Simulation summary

At the HSE06 level, K$_{2}$Li$_{2}$STe (No. 99) shows a calculated bandgap of 3.33 eV.
According to B3PW91, K$_{2}$MgTiTe$_{4}$ (No. 121) has a calculated bandgap of 2.43 eV.
At the DD-r2SCANH level, ZnCdAl$_{2}$I$_{8}$ (No. 1) shows a calculated bandgap of 4.13 eV.
According to LDA (VWN), Ca$_{3}$YAl$_{8}$ (No. 156) has a calculated bandgap of 0.00 eV.
According to LDA, KTlTeSe$_{4}$ (No. 8) has a calculated bandgap of 0.47 eV.
According to BEEF-vdW, silicon carbide (No. 65) has a calculated bandgap of 0.00 eV. In the lab, SiC (phase not stated) shows a band gap of 3.26 eV.
According to HSE06, Ca$_{4}$MgTe$_{5}$ (No. 166) has a calculated bandgap of 2.35 eV.
At the HISS+SOC level, AgHgInSe$_{3}$ (No. 8) shows a calculated bandgap of 0.62 eV.
According to vdW-DF3-opt2, Cu$_{2}$SbAsS$_{8}$ (No. 5) has a calculated bandgap of 0.64 eV.
According to HSE06, Ta$_{4}$Au (No. 69) ((010) biaxial strain, ε = -2%) has a calculated bandgap of 0.00 eV.
According to HSE06, linzhiite (iron disilicide) (under uniaxial strain of +2% in the [001] direction) has a calculated bandgap of 0.00 eV. Experimentally, unstrained FeSi2 (beta (orthorhombic), Cmce) has a band gap of 0.81 eV (single crystal, 70 K, optical transmission).
According to HLE17, ordered Si$_{0.75}$Ge$_{0.25}$O$_{2}$ (No. 47) has a calculated bandgap of 4.45 eV.